Calculated properties

HSE06 hybrid DFT run on Al5AsSb4 in Imm2 finished: theoretical band-gap energy = 1.6 eV
DFT-LDA run on MoV2 in Fd-3m finished: theoretical band-gap energy = 0.0 eV
HSE06 hybrid DFT run on CdB2SiO6 in R-3 finished: theoretical band-gap energy = 6.2 eV
r2SCAN meta-GGA run on Hg2Pb2TeSe3 in Fmm2 finished: theoretical band-gap energy = 0.4 eV
DD-RSH-CAM run on Mg3Cd3Se5Te in P3m1 finished: theoretical band-gap energy = 1.9 eV
DD-RSH-CAM run on K2NaTaO8 in I-42m finished: theoretical band-gap energy = 8.5 eV
r2SCAN meta-GGA run on Al3B2As5 in Imm2, (100) plane strained biaxially by +1.5% finished: theoretical band-gap energy = 1.0 eV
WC run on YCuS2 in Cm finished: theoretical band-gap energy = 1.2 eV
r2SCAN meta-GGA run on MgSc2ZrO6 in R3 finished: theoretical band-gap energy = 4.9 eV
r2SCAN-L run on Mg2InNbO6 in R3 finished: theoretical band-gap energy = 3.4 eV
r2SCAN meta-GGA run on MgTiZn in P4/nmm, on the lattice of MgHfZn finished: theoretical band-gap energy = 0.0 eV
PBEsol+DMFT run on wolframite-type NiMoO4, (010) plane strained biaxially by +1% (remark: not the ground state) finished: theoretical band-gap energy = 2.5 eV; vs experiment: unstrained NiMoO4 (P2/c): band gap 1.7 eV (polycrystal, 295 K, optical reflectance edge)